At the HISS level, Ru6ZnSi in P4/mmm shows a near-Fermi-level density of states (DOS, window half-width ≈ 0.2 eV) of 0.655 states/eV per atom.
According to PET-OMAD-S (machine-learned potential), IrPt3 in Pmmm has a B_0 of 293 GPa.
According to PBEsol, tetragonal Al₂Ir in P4/mmm has a polycrystalline shear wave velocity of 3.056 km/s and a Debye temperature from elastic constants of 395.7 K.
At the WC level, Rb3SeO4F in P-43m shows a volume per atom of 21.1 Å^3/atom.
According to PBEsol, cubic BaSrFe₂S₆ in Fm3̄m (remark: without LO-TO splitting) has a highest phonon wavenumber at q = 0 (without LO–TO splitting) of 349 1/cm.
At the r²SCAN level, trigonal NaInSe₂ in P3̄m1 shows a static dielectric constant κ of 15.1.
At the PET-MAD-S 1.6 (machine-learned potential) level, tetragonal Cs₄Li₄Te₃Se in I4mm shows a B_0 of 17 GPa.
According to r²SCAN, rhombohedral nickel monoxide in R3̄m has a volume per atom of 9.0 Å^3/atom. Measurements on NiO (Fm-3m) find a volume of 9.11 Å³/atom (diffraction).
According to PET-OMAD-S (machine-learned potential), rhombohedral LiCaRuGa₃ in R3m (+1.5% (0001) biaxial strain) has a volume per atom of 17.5 Å^3/atom.
According to PBEsol, SnPbGe2 in Pmc21 (+1.6% biaxial strain in the (001) plane, other dimensions held) has a near-Fermi-level density of states (DOS, window half-width ≈ 0.2 eV) of 0.106 states/eV per atom, a total energy per atom referenced to zero strain of 5.438 meV/atom and an average in-plane stress (σ_xx + σ_yy)/2 (tensile > 0) of 1.746 GPa.
At the SCAN+rVV10 level, rhombohedral Ga₃B₂P₃Sb₂ in R3m ((0001) plane strained biaxially by +1%, remaining dimensions unchanged) shows a calculated band-gap energy of 0.00 eV.
According to PBEsol, rhombohedral InGa₂BAs₄ in R3m (-2.4% (0001) biaxial strain) has a volume per atom of 20.9 Å^3/atom.
According to r²SCAN-L, orthorhombic Sn₇C in Pmm2 (uniaxial strain ε = -0.75% along [001]) has a calculated band-gap energy of 0.00 eV.
At the LDA level, Sn2Te2Se in C2/m shows a near-Fermi-level density of states (DOS, window half-width ≈ 0.4 eV) of 0.478 states/eV per atom.
According to HSE06+BSE, ZnSc2SnN4 in I-4 has a n_BSE(589 nm) of 2.594.
At the PBEsol level, hexagonal TiGaB in P6̄m2 (+1% (0001) biaxial strain) shows a min. optical phonon freq. at Γ (imag. as negative) of 138.3 1/cm.
At the SG4 level, orthorhombic CdMgSe₂ in Pmc2₁ shows a volume per atom of 27.1 Å^3/atom.
According to r²SCAN, VMoSi2 in Pmm2 (on the lattice of TiMoSi2) has a λ_e-ph of 0.619 and an electron mean free path (EMFP) at 300 K of 3.660 nm.
According to r²SCAN+rVV10, HfZrCoNi in Amm2 (-1% biaxial strain in the (001) plane) has a near-Fermi-level density of states (DOS, window half-width ≈ 0.2 eV) of 0.758 states/eV per atom, a ⟨v_F⟩ of 3.046 10⁵ m/s, a total energy per atom referenced to zero strain of 1.706 meV/atom and an average in-plane stress (σ_xx + σ_yy)/2 (tensile > 0) of -1.867 GPa.
At the PET-OMAD-S+D3(BJ) (machine-learned potential) level, orthorhombic Swarts reagent in Ama2 (at 1.5 GPa) shows a volume per atom of 14.2 Å^3/atom. Experiment gives SbF3 (Ama2) at ambient pressure a volume of 16.76 Å³/atom (diffraction).
At the LDA (VWN) level, monoclinic SrCa₅P₃At₃ in Cm shows a calculated minimum vertical band gap of 1.788 eV.
According to PET-OMat-S (machine-learned potential), cubic Rb₂LiAlF₆ in Fm3̄m has a volume per atom of 13.9 Å^3/atom.
At the LDA level, rhombohedral Na₃MnH₆ in R3̄ shows a largest atomic spin magnetic moment of 1.960 μ_B.
According to r²SCAN, hexagonal Ru₂Rh in P6̄m2 (remark: without LO-TO splitting) has a highest phonon wavenumber at q = 0 (without LO–TO splitting) of 264 1/cm.
At the PBEsol level, monoclinic AuSb in P2₁/m shows a polycrystalline shear wave velocity of 1.434 km/s and a Debye temperature from elastic constants of 172.6 K.
According to HISS, cubic Ca₄Fe in Pm3̄m (lattice fixed to that of Ca₄Pt) (remark: doubtful: the run may have ended in a false, metastable or unconverged electronic or spin state) has a near-Fermi-level density of states (DOS, window half-width ≈ 0.2 eV) of 0.655 states/eV per atom, a spin polarisation near the Fermi level of -11.76 % and a largest atomic spin magnetic moment of 2.971 μ_B.
According to PET-MAD-S 1.6 (machine-learned potential), orthorhombic Cu₂GeSe₂Te in Imm2 has a B_0 of 60 GPa.
At the r²SCAN level, cubic RuCuTi₂ in Fm3̄m shows a near-Fermi-level density of states (DOS, window half-width ≈ 0.2 eV) of 0.735 states/eV per atom, a ⟨v_F⟩ of 3.203 10⁵ m/s, an arithmetic mean of the Voigt and Reuss shear moduli of 48.27 GPa, a Young's modulus (Voigt–Reuss–Hill average) of 133.2 GPa, a second-order elastic constant C11 of 214.4 GPa and a second-order elastic constant C12 of 170.2 GPa.
According to PBEsol, monoclinic Cu₄Ta₃NbO₁₂ in C2 has an ε_∞ (isotropic average) of 5.670 and a static refractive index n(0) averaged over directions of 2.381.
According to SevenNet-0 (machine-learned potential), hexagonal AlGa₃O₄F₄ in P6̄m2 has a second-order elastic constant C44 of 53.97 GPa, a ν_H of 0.313, a polycrystalline longitudinal sound velocity of 7.209 km/s, a polycrystalline shear wave velocity of 3.762 km/s and a Debye temperature from elastic constants of 550.9 K.
According to PBEsol, triclinic In₅GaAs₃PSb₂ in P1 has a polycrystalline longitudinal sound velocity of 3.984 km/s, a polycrystalline shear wave velocity of 2.145 km/s and a Debye temperature from elastic constants of 232.9 K.
At the PET-MAD-S 1.6+D3(BJ) (machine-learned potential) level, monoclinic In₄AlGaP₂As₄ in Cm (remark: without LO-TO splitting) shows a highest phonon wavenumber at q = 0 (without LO–TO splitting) of 361 1/cm.